First-principles data

We ran DFT-HSE06 on a P-on-N substitution (P_N) in titanium rhodium nitride (Ti2RhN) [R-3m] (substitution level 1/7) and found that its density of states within about 0.4 eV of the Fermi level is 0.486 states/eV per atom.
We ran DFT-r2SCAN on Cd2HgTe3 [Pmn21] and found that its lattice constant a is 4.644 Å, its lattice constant b is 13.92 Å and its lattice constant c is 6.558 Å.
When a (100)-oriented surface of potassium lithium zinc telluride (KLiZnTe2) [C2/m] (d_slab = 12.0 Å) is calculated with SevenNet-l3i5+D3(BJ) (machine-learned potential), the surface energy is 0.42 J/m2.
When half-Heusler TiPtGe is calculated with DFT-HSE06, the calculated widest gap near the Fermi level is 1.654 eV and the calculated gap between filled and empty levels is 1.654 eV.
We ran DFT-HSE06 on an In-on-Al substitution (In_Al) in intermetallic HfTi2Al4 [I4/mmm] (substitution level 1/16) and found that its substitution energy is 0.66 eV.
We ran N12 on Lu substituting for Ba in Ba3NiO4 [R-3c] (1 in 12) and found that its net spin moment of the cell is 7 μB and its largest spin moment on one atom is 1.183 μB.
We ran r²SCAN+D3(BJ)-ATM on TaNbWVS8 [Pmm2] and found that its density of states within about 0.4 eV of the Fermi level is 0.301 states/eV per atom and its largest spin moment on one atom is 1.303 μB.
We ran PET-MAD-S 1.6 (machine-learned potential) on NiAs-type MoN [P63/mmc] and found that its volume is 10.0 Å³/atom. When MoN (P63mc) is measured, the volume is 10.01 Å³/atom (diffraction).
We ran DFT-PBEsol on a H-on-N substitution (H_N) in calcium palladium nitride (Ca4Pd2N) [I4/mmm] (substitution level 1/5) and found that its substitution energy is 0.57 eV.
When the ordered InCl0.6I0.4(100) surface [C2/m] (d_slab = 19.0 Å) is calculated with WC, the ionization energy is 5.05 eV.
We ran DFT-PBEsol on the intermetallic TiNb2Mo3(110) surface [P4/mmm] (d_slab = 9.0 Å) and found that its surface energy is 2.63 J/m2.
We ran MS-PBEl on lanthanum palladium gallium arsenide (La2Pd4GaAs3) [P-4m2] and found that its density of states within about 0.4 eV of the Fermi level is 0.449 states/eV per atom.
When a (11-20)-oriented surface of gold indium tin antimonide (AuIn2Sn2Sb) [R-3m] (d_slab = 10.7 Å) is calculated with r²SCAN+SOC, the surface energy is 0.30 J/m2.
When PtCu3 [Fmmm] is calculated with EAM (force field), the bulk modulus is 161 GPa.
We ran r²SCAN+rVV10 on a Nb-on-Mo substitution (Nb_Mo) in lanthanum molybdenum oxide (La2MoO5) [I4/m] (substitution level 1/4) (remark: doubtful: the run may have ended in a false, metastable or unconverged electronic or spin state) and found that its net spin moment of the cell is 3 μB and its largest spin moment on one atom is 0.383 μB.
We ran DFT-r2SCAN on the intermetallic TiAl8(001) surface [I4/mmm] (d_slab = 7.8 Å) and found that its mean distance to the nearest neighbour is 2.763 Å, its distance between the film's outermost nuclei is 6.008 Å and its shortest distance between two atoms is 2.710 Å.
We ran DFT-HSE06 on the Mg2Y3Au2AgIn(110) surface [Amm2] (d_slab = 3.8 Å) and found that its density of states within about 0.2 eV of the Fermi level is 0.735 states/eV per atom.
We ran DFT-PBEsol on a (100)-oriented surface of lanthanum palladium gallium germanide (LaPd2GaGe) [P4/nmm] (d_slab = 4.3 Å) and found that its density of states within about 0.2 eV of the Fermi level is 0.639 states/eV per atom.
We ran DFT-r2SCAN on Sn substituting for In in Co4InSe8 [F-43m] (1 in 4) and found that its substitution energy is 0.35 eV.
When Cu12InGaSn2 [P-6m2] is calculated with r²SCAN-L (remark: doubtful: it includes the strain energy of another functional's geometry), the energy of formation is 0.01 eV/atom.
We ran OFR2 on ordered Hf0.6Zr0.2Ti0.2N [R3m] and found that its density of states within about 0.4 eV of the Fermi level is 0.331 states/eV per atom.
We ran DFT-r2SCAN on molybdenum nickel phosphide (MoNiP) [P-62m] and found that its energy of formation is -0.58 eV/atom.
When a (100) film of LaPtAuAl2 (about 9 Å thick (on the ordered crystal's own axes), with Ga for the outermost Al) is calculated with HSEsol, the calculated band gap is 0.00 eV.
When LaRhSi2 [P21/m] is calculated with OFR2, the density of states within about 0.2 eV of the Fermi level is 0.654 states/eV per atom.